At the MS2 level, a 2D sheet of BiSbSTe<sub>2</sub> [R3m] (1 monolayer) shows a calculated energy gap of 0.96 eV. According to RPBE, the PtGeO<sub>3</sub> (010) surface [Cc] (17.6 Å thick layer) has a calculated energy gap of 0.45 eV. In experiments on bulk NaI (Fm-3m), the band gap is 5.8 eV. At the HSE06 hybrid DFT level, the (110) surface of NaI [Fm-3m] (11.3 Å film) shows a calculated energy gap of 4.18 eV. According to mBJ, TiPbO<sub>3</sub> [Amm2] has a calculated energy gap of 2.78 eV. At the r2SCAN meta-GGA level, SnCdMgGeO<sub>6</sub> [R3] shows a calculated energy gap of 2.21 eV. At the HSE06 hybrid DFT level, MgGeTiSnO6 [R3] shows a calculated energy gap of 2.30 eV. According to revTPSS, GaAlZr<sub>2</sub>Hf<sub>4</sub> [Pmm2] has a calculated energy gap of 0.00 eV. At the DFT (PBE) level, the (110) surface of NbRu2Ti [Fm-3m] (8.7 Å film) shows a calculated energy gap of 0.00 eV. According to PBE0@PBE, a 2D sheet of LiO<sub>4</sub>I [I4<sub>1</sub>/a] (2 monolayers) has a calculated energy gap of 4.77 eV. At the DFT (PBEsol) level, Ga<sub>2</sub>InPAs<sub>2</sub> [Cm] shows a calculated energy gap of 0.45 eV. At the DFT (PBEsol) level, Al<sub>3</sub>YPN<sub>3</sub> [Cm] shows a calculated energy gap of 1.17 eV. According to HSE06 hybrid DFT, Ga<sub>6</sub>AsP<sub>2</sub>Sb<sub>3</sub> [P31m] has a calculated energy gap of 0.00 eV. As measured, WS2 (P63/mmc) has a band gap of 1.35 eV (2H). At the PBE+D3(BJ) level, WS2 [P63/mmc] shows a calculated energy gap of 0.89 eV. At the HSE06@PBE level, the MgPbSSe (11-20) surface [R3m] (8.0 Å thick layer) shows a calculated energy gap of 2.43 eV. At the DFT (PBE) level, the Ru<sub>2</sub>WTi (110) surface [P4/mmm] (12.5 Å thick layer) shows a calculated energy gap of 0.00 eV. In the lab, bulk Si (Ia-3) shows a band gap of 0.03 eV (far-infrared transmission). According to HSE03, the (001) surface of Si [Ia-3] (6.7 Å film, hydrogen-capped) has a calculated energy gap of 1.24 eV. At the DFT (PBEsol) level, the Ge<sub>2</sub>Si (001) surface [C2/c] (12.9 Å thick hydrogen-passivated film) shows a calculated energy gap of 0.77 eV. In experiments on bulk Cu2O (cubic, Pn-3m), the band gap is 2.17 eV (298 K). According to HSEsol, a (111) slab of cuprite (Cu<sub>2</sub>O) (12.1 Å thick layer) has a calculated energy gap of 1.82 eV. As measured, bulk InP (zincblende, F-43m) has a band gap of 1.29 eV (300 K). According to DFT (PBE), the zinc-blende InP (110) surface (16.9 Å thick layer) has a calculated energy gap of 0.88 eV. According to GLLB-SC, a sheet of GeSSe has a calculated energy gap of 0.47 eV. According to DFT (PBEsol), the (001) surface of strontianite (SrCO3) [Pnma] (8.4 Å film) (remark: doubtful) has a calculated energy gap of 3.71 eV. In experiments on Mg0.5Zn0.5O (alloy), the band gap is 4.5 eV (film). At the DFT (PBE) level, the ZnMgO<sub>2</sub> (11-20) surface [P3m1] (8.2 Å thick layer) shows a calculated energy gap of 1.92 eV. According to PBE+U, CoMgF<sub>4</sub> [Cmmm] has a calculated energy gap of 3.88 eV. In experiments on Sn3La (Pm-3m), the band gap is 0 eV (a metal, no gap). According to WC, AuCu3-type Sn<sub>3</sub>La has a calculated energy gap of 0.00 eV.